crystal; space group; case; theory; remark; result; measured
lanthanum chromite; R-3c; -3% (10-10) biaxial strain; DFT (PBEsol); -; "length of lattice vector c 12.73 Å; mass per unit volume 7.224 g/cm3; mean nearest-neighbor separation 2.023 Å; shortest La–neighbor distance in the first coordination shell 2.418 Å; longest La–neighbour distance in the first coordination sphere 2.718 Å; relative change in the (10-10) interplanar spacing 2.705 %"; "unstrained LaCrO3 (R-3c): a = 5.53, c = 13.354 Å (diffraction); unstrained LaCrO3 (perovskite, Pnma): density = 6.74 g/cm³"
WCu6Ti5; Cmmm; -; DFT (PBEsol); without LO-TO splitting; highest phonon wavenumber at q = 0 (without LO–TO splitting) 313 cm⁻¹; -
Ba2Ta3O8; C2/m; -; DFT (r2SCAN); -; average DOS within approximately ±0.4 eV of the Fermi level 0.247 states/eV per atom; -
MnGeO4; C2/m; -; r²SCAN+rVV10; -; "hole effective mass mh* harmonically averaged over directions 2.247 m_e; Hill shear modulus 52.44 GPa; Young's modulus (Voigt–Reuss–Hill average) 129.7 GPa; largest atomic spin magnetic moment 2.703 Bohr magnetons; isotropic Poisson ratio (VRH) 0.237"; -
NbWMo; C2/m; P = 8 GPa; SevenNet-0 (machine-learned potential); -; V/N 16 Å^3/atom; -
magnesium orthosilicate; P-3m1; -2.4% (0001) biaxial strain; rigid-ion Morse (force field); -; V/N 10 Å^3/atom; unstrained Mg2SiO4 (Pnma): volume = 10.37 Å³/atom (298 K, diffraction)
RbRuO3; P21/c; on the lattice of KRuO3; DFT (PBEsol); doubtful; net magnetization 0.2 Bohr magnetons per atom; -
Ca4TiN4; P-1; -; DFT (r2SCAN); -; longest Ti–neighbour distance in the first coordination sphere 1.969 Å; -
Sc2Zn2SiGe; P-6m2; -; PET-OMat-S (machine-learned potential); -; incompressibility 86 GPa; -
SnMoSe4; Cm; P = 8 GPa; DFT (LDA); -; average DOS within approximately ±0.2 eV of the Fermi level 0.332 states/eV per atom; -
iridium monoboride; Cmcm; +1.5% (010) biaxial strain; MACE-MPA-0 (machine-learned potential); -; "energy relative to the unstrained structure 6.807 meV atom⁻¹; average of the two in-plane principal stresses (tension taken as positive) 6.491 GPa"; -
CuPN2; I-42d; -2.4% biaxial strain in the (001) plane; DFT (r2SCAN); -; V/N 9 Å^3/atom; -
RuIrCu2Al2; Fmm2; -; DFT (PBEsol); -; V/N 13 Å^3/atom; -
HfZrS3Se; Pm; -; Hartree-Fock; -; theoretical electronic band gap 7.5 eV; -
TaNi3; Pmmn; -1.5% biaxial strain in the (001) plane, other dimensions held; DFT (PBEsol); -; "average DOS within approximately ±0.2 eV of the Fermi level 0.591 states/eV per atom; energy relative to the unstrained structure 9.984 meV atom⁻¹; average of the two in-plane principal stresses (tension taken as positive) -9.085 GPa"; -
antifluorite lithium sulfide; -; -; DFT (PBEsol); -; V/N 15 Å^3/atom; volume = 15.62 Å³/atom (diffraction)
AgMnTiS4; Imma; -; hybrid DFT (HSE06); -; net magnetization 0.0 Bohr magnetons per atom; -
C54H58Sn2; P-1; -; MGGAC; -; hole effective mass mh* harmonically averaged over directions 1.825 m_e; -
Ba5Se4Te; I4/m; -; hybrid DFT (HSE06); -; V/N 38 Å^3/atom; -
Mg3ZnO4; Pmmm; -; DFT (PBEsol); -; V/N 9 Å^3/atom; -
C2H4O2SSe; Pc; P = 3 GPa; TM; -; hole effective mass mh* harmonically averaged over directions 1.307 m_e; -
As4Te3; R-3m; -1.6% (0001) biaxial strain; DFT (LDA); doubtful; average DOS within approximately ±0.2 eV of the Fermi level 0.106 states/eV per atom; -
HgZnTe2; P6_3mc; -; DFT (PBEsol); -; "a 4.444 Å; length of lattice vector c 14.59 Å; mass per unit volume 6.936 g/cm3; mean nearest-neighbor separation 2.680 Å"; -
KInSe2; R-3m; -; DFT (PBEsol); -; Debye temperature ΘD from the average sound velocity 230.5 K; -